Formula & Symmetry & System & Functional & Remark & Result & expt. \\
\hline
stannite Cu2BeSnS4 & - & - & DFT (r2SCAN) & - & formation energy from the elements -0.62 eV per atom & - \\
P2 Sr1 Zn2 & P-3m1 & (01-11) surface & DFT (r2SCAN) & - & ionization potential 3.74 eV & P2 Sr1 Zn2 (P-3m1): ionisation energy 5 eV (powder, photoelectron yield spectroscopy) \\
Heusler Pd2HfSn & Fm-3m & - & DFT (r2SCAN) & - & magnetization M 0.00 μB per atom & - \\
ordered ZnSe0.25S0.75 & R3m & - & the study of doping limits (r2SCAN+rVV10, against HSE06's band edges) & - & E_CBM − E_pin for n-type doping 0.17 eV; p-type doping limit above the VBM -0.59 eV & - \\
Zr2CBi & P63/mmc & - & DFT (r2SCAN) & - & density 8.90 g cm⁻³; energy above the lowest-energy combination of other phases 1 meV atom⁻¹; atomization energy per atom 6.08 eV per atom; DOS(E_F) 0.45 per eV per atom & - \\
O6 Pr1 Sb1 Ti1 & P312 & - & DFT (r2SCAN) & - & bulk elastic modulus 151 GPa & - \\
PtSnS & P213 & - & hybrid DFT (HSE06) & - & N_v*K* for holes (HSE06) 6.5; smallest principal hole effective mass (HSE06) 0.35 mₑ; largest principal hole effective mass (HSE06) 0.35 mₑ; minimum same-k energy spacing between the topmost valence band and the next near the valence band maximum in HSE06 0.34 eV; assured hole Fermi surface complexity factor (HSE06) 6.5; assured m*_DOS,h (HSE06) 1.22 mₑ & - \\
Cd1 Dy2 S4 & Fd-3m & - & r2SCAN+rVV10 & - & G 23 GPa; modulus of elasticity 64 GPa & - \\
Co1 Fe1 Ge4 & Cmmm & - & DFT (r2SCAN) & - & bulk elastic modulus 118 GPa & - \\
Ag2 Ge1 Hg1 Se1 Te3 & Cm & - & r2SCAN+rVV10 & - & magnetization M 0.00 μB per atom & - \\
Ge1 Mg2 O4 & Fd-3m & - & r2SCAN+U & - & formation energy from the elements -2.65 eV per atom & - \\
Fe3Ni6Zn & P21/m & - & DFT (r2SCAN) & - & magnetization M 1.24 μB per atom & - \\
Ba1 F2 O5 Te1 W1 & P21/c & - & r2SCAN+rVV10 & - & magnetization M 0.00 μB per atom & - \\
Se1 Sn2 Te2 & R-3m & - & r2SCAN+rVV10 & - & magnetization M 0.00 μB per atom & - \\
β-Pb3V2O8 & - & - & hybrid DFT (HSE06) & - & calculated minimum vertical gap between the valence and conduction bands 4.19 eV & - \\
Bi3 O1 Sr5 & Pnma & - & DFT (r2SCAN) & - & volume per atom 34.8 Å3/atom & - \\
GdAl3 & P63/mmc & - & DFT (r2SCAN) & - & G 48 GPa; modulus of elasticity 117 GPa & - \\
In1 S1 & Pnnm & (120) surface & DFT (r2SCAN) & - & surface formation energy 0.56 J/m² & - \\
B11 Ba4 F1 O20 & Cmc21 & - & DFT (r2SCAN) & - & density 3.83 g cm⁻³; energy above the lowest-energy combination of other phases -4 meV atom⁻¹; atomization energy per atom 6.62 eV per atom & - \\
Ag2 Ga1 In1 O4 & P2/m & V(O)^{0} & DFT (r2SCAN) & - & M_tot(with vacancy) − M_tot(pristine) 0.00 μB & - \\
S2 Sc3 Te2 & R-3m & - & r2SCAN+rVV10 & - & magnetization M 0.00 μB per atom & - \\
CsCd3Sn2 & C2/m & (001) surface & DFT (r2SCAN) & on (001), O next to Cs, H to Cs and Sn & dissociation barrier of adsorbed H2O (r2SCAN) 0.99 eV; E_a(H2O(g) dissociative adsorption, r2SCAN) 0.41 eV; r2SCAN TS energy for H2O dissociation relative to the gas-phase molecule and clean surface 0.407 eV & - \\
Ag1 Ca2 O6 Sb1 & P21/m & - & DFT (r2SCAN) & - & bulk elastic modulus 121 GPa & - \\
C3 Mo1 Ti3 & Cmcm & Be(i) & DFT (r2SCAN) & - & Be binding energy (one added atom) -1.40 eV; relaxation volume of one Be interstitial 7.7 Å3; difference in total cell magnetic moment (with minus without one interstitial Be atom) 0.00 μB & - \\